First-principles data

At the GGA-PBE level, a two-dimensional (2D) nanosheet of SbVTeSe3 shows a computed band gap of 0.00 eV.

At the HSE06@PBE level, a sheet of SiS2 (P42/nmc) (2 layers) shows a computed band gap of 2.70 eV.

At the rSCAN level, a (0001) slab of hcp Sc (10.2 Å slab) shows a computed band gap of 0.00 eV. Measurements on bulk Sc (P63/mmc) find a band gap of 0 eV (a metal, no gap).

According to HSE, a (110) slab of LiH (Fm-3m, no. 225) (5.7 Å slab) has a computed band gap of 4.27 eV.

According to DFT-LDA, a (010) slab of Ti9Se2 (Pbam, no. 55) (15.3 Å slab) has a computed band gap of 0.00 eV.

According to r2SCAN+rVV10, a sheet of Mo3SnTe8 (Pm) (1 layer) has a computed band gap of 0.00 eV.

At the revPBE+D3(BJ) level, InGa2AlP4 (C2, no. 5) shows a computed band gap of 1.72 eV.

According to GGA-PBEsol, Mg2TeSe (P-4m2, no. 115) has a computed band gap of 1.88 eV.

According to PBE0@PBE, BiSbSe2Te (R3m) has a computed band gap of 1.16 eV. When BiSbSe2Te (phase not stated) is measured, the band gap is 0.3 eV (single crystal, approximate, bulk gap of topological insulator).

At the B3LYP level, a (11-20) slab of rhombohedral Al4C3 (5.0 Å slab) shows a computed band gap of 1.36 eV. Measurements on bulk Al4C3 (R-3m) find a band gap of 2.0 eV (approximate value).

According to GW (G0W0@PBEsol), vacancy-ordered double perovskite Cs2TeCl6 (Fm-3m) has a computed band gap of 4.49 eV. When Cs2TeCl6 (Fm-3m) is measured, the optical gap is 3.15 eV (powder, 300 K, UV-vis absorption).

According to HSE06+D3(BJ)-ATM, a (10-10) slab of In6P3SbAs2 (P31m, no. 157) (19.2 Å slab) has a computed band gap of 1.20 eV.

At the HSE level, MgIn6HfO12 (C2) shows a computed band gap of 2.60 eV.

According to GGA-PBEsol, Cu2MnSn (Cmcm, no. 63) has a computed band gap of 0.00 eV.

According to HSE03, the (111) surface of diamond-cubic Ge (Fd-3m) (6.7 Å film, hydrogen-capped) has a computed band gap of 1.09 eV.

At the DFT-LDA level, a (100) slab of theta-Al2O3 (C2/m, no. 12) (22.7 Å slab) shows a computed band gap of 4.42 eV. Experimentally, bulk Al2O3 (θ, C2/m) has a band gap of 7.4 eV.

At the PBEsol+D3(BJ) level, Lu2SeS (P4/mmm) shows a computed band gap of 0.00 eV.

At the GGA-PBE level, Te2TiO6 (P2_1/c, no. 14) shows a computed band gap of 2.73 eV.

According to RPBE, Ga3Sc2AlP3N3 (Cm, no. 8) has a computed band gap of 1.42 eV.

According to HSE, TiCo2InN (P4/mmm, no. 123) has a computed band gap of 0.00 eV.

At the HSE06@PBE level, LaLuO3 (P3m1, no. 156) shows a computed band gap of 6.05 eV. Experiment gives LaLuO3 (perovskite, Pnma) an optical gap of 5.6 eV.

At the r²SCAN level, Al5GaN4As2 (P31m) shows a computed band gap of 0.72 eV.

According to DFT-LDA, a (001) slab of PbSO3 (Pnma, no. 62) (13.5 Å slab) has a computed band gap of 3.27 eV.

At the GGA-PBE level, HfSnO4 (P2_1/m, no. 11) shows a computed band gap of 2.54 eV.